First-principles data

Formula & Space group & Case & Method & Remark & Result & measured \\
\hline
MoSSe & - & 2D slab, +3.6% uniaxial strain along a shortest lattice vector, other dimensions held & DFT (PBE) & - & energy relative to the unstrained cell 12.88 meV/atom; uniaxial stress, positive in tension 3.739 N/m & - \\
Cu$_{3}$CsS$_{2}$ & P-3m1 & -3% uniaxial strain along [1-100] & DFT (PBE) & - & static dielectric constant 7.0 & - \\
A-type yttrium oxide & - & - & PET-OMat-S (machine-learned potential) & - & shear modulus (Hill average) 40.52 GPa; Young's modulus (Hill average) 111.0 GPa; elastic constant C11 242.3 GPa; elastic constant C12 138.9 GPa; elastic constant C13 98.11 GPa; elastic constant C33 163.4 GPa & Y2O3 (Ia-3): shear modulus = 66.3 GPa (single crystal, 295 K, Brillouin spectroscopy), Young's modulus = 173 GPa \\
Ni$_{4}$Co$_{2}$FeMn & Pmm2 & - & PET-OMat-S (machine-learned potential) & - & bulk modulus 158 GPa & - \\
PdZnAl6 & Pmmm & - & r2SCAN meta-GGA & - & density of states within about 0.2 eV of the Fermi level 0.325 states/eV per atom & - \\
In4AlP5 & R3m & +2% uniaxial strain along [0001] & DFT (PBEsol) & - & hole mass (harmonic mean over directions) 0.162 m_e; energy relative to the unstrained cell 3.421 meV/atom; uniaxial stress, positive in tension 2.274 GPa & - \\
rock-salt ZnO & Fm-3m & - & MACE-MPA-0+D3(BJ) (machine-learned potential) & - & shear modulus (Hill average) 73.43 GPa; Young's modulus (Hill average) 195.8 GPa; energy relative to the zinc blende structure 86.50 meV/atom; Poisson's ratio (Hill average) 0.333; longitudinal speed of sound in a polycrystal 6.573 km/s; transverse speed of sound in a polycrystal 3.289 km/s & ZnO (P63mc): shear modulus = 45.5 GPa (single crystal, 298 K), Young's modulus = 123.5 GPa (bulk reference value, conventional grain size), Poisson's ratio = 0.345 (isotropic average of measured elastic constants), longitudinal speed of sound = 6.33 km/s; ZnO (wurtzite, P63mc): transverse speed of sound = 2945 m/s, or 2.945 km/s \\
HfGe$_{2}$Si$_{3}$N$_{8}$ & C2 & -3% biaxial strain in the (001) plane, other dimensions held & DFT (PBEsol) & doubtful & hole mass (harmonic mean over directions) 1.259 m_e & - \\
Ba2ZrSnO6 & P4/mmm & on the lattice of Pb2ZrSnO6 & DFT (PBE) & doubtful & hole mass (harmonic mean over directions) 1.291 m_e & - \\
SnAl$_{3}$ & P6$_{3}$/mmc & - & LDA (VWN) & - & density of states within about 0.2 eV of the Fermi level 0.513 states/eV per atom & - \\
InScYN$_{3}$ & P3m1 & - & PET-OMat-S (machine-learned potential) & - & bulk modulus 162 GPa & - \\
AuNa$_{2}$P & Cmcm & - & PET-MAD-S 1.6 (machine-learned potential) & - & lowest optical phonon at the zone centre (negative if imaginary) 55.90 cm⁻¹ & - \\